With HSE06, we obtain for CaPbTi2O6 (Pmm2) a computed least direct gap of 4.19 eV.
Calculations on defect chalcopyrite ZnGa2Se4 with HSE06 yield a computed least direct gap of 2.52 eV. Experimentally, it has a band gap of 2.2 eV (defect chalcopyrite, 298 K, approximate).
Calculations on ThTi2O6 (C2/m) with HSE06 yield a volume of 12.8 Å³ per atom. As measured, it has a volume of 12.86 Å³/atom (diffraction).
With r2SCAN, we obtain for Ba3ThB24 (Im-3m) a net magnetic moment of 0.00 μB per atom.